DFT results

r²SCAN gives Ag2FePbS4 (Fmm2) a K0 of 51 GPa.

PET-OMat-S (machine-learned potential) predicts that Ti4GeSi (I422) has a K0 of 134 GPa.

MACE-MPA-0 (machine-learned potential) predicts that VMnAl (I4mm) has a K0 of 163 GPa.

rVV10 gives NbTe₂Br₂ (P-1) a K0 of 27 GPa.

PBEsol gives BaCdOS (P6₃mc) a K0 of 57 GPa.

PBEsol gives K₂C₄N₄IBr (C2/m) a K0 of 10 GPa.

HISS gives LaYSe4 (C2/m) a K0 of 61 GPa.

PBEsol gives Heusler YCu2In (Fm-3m) a K0 of 97 GPa.

PET-MAD-S 1.6 (machine-learned potential) predicts that K₃NaZn₂Se₄ (Cm) has a K0 of 24 GPa.

PBEsol gives CsRbAg2BrCl3 (Cm) a K0 of 18 GPa.

MACE-MPA-0+D3(BJ) (machine-learned potential) predicts that HfSeH2 (R-3m) has a K0 of 56 GPa.

rVV10 gives Si₃GeS₄ (Cm) a K0 of 32 GPa.

PBEsol predicts that TaRhP (P-62m) has a K0 of 257 GPa.

PET-OMAD-S (machine-learned potential) gives Pt₂CuAg₅ (I4/mmm) a K0 of 152 GPa.

BEEF-vdW gives Ba2ZrPdO6 (Fm-3m) a K0 of 140 GPa.

SevenNet-0 (machine-learned potential) gives Sc3Sb2Te (P-3m1) a K0 of 56 GPa.

PBEsol predicts that Fe₅NiGa₂ (I4/mmm) has a K0 of 186 GPa.

PBEsol gives barium tungsten oxide (BaWO₄) (P2₁/m) a K0 of 59 GPa. Measurements on BaWO4 (scheelite, I41/a) find a bulk modulus of 57 GPa (powder x-ray diffraction under pressure).

PBEsol predicts that TiRhSi (Pnma) has a K0 of 204 GPa.

PET-MAD-S 1.6 (machine-learned potential) predicts that SrRu₂Ga₃ (P6/mmm) has a K0 of 109 GPa.

PBEsol predicts that Mg₂Cd₅Te₇ (R3m) has a K0 of 40 GPa.

rVV10 predicts that Bi₂S₂Se (R-3m) has a K0 of 38 GPa.

PBEsol gives HfTiMoPd (F-43m) a K0 of 181 GPa.

PBEsol gives dialuminum trisulfide (Al₂S₃) (Imm2) a K0 of 33 GPa.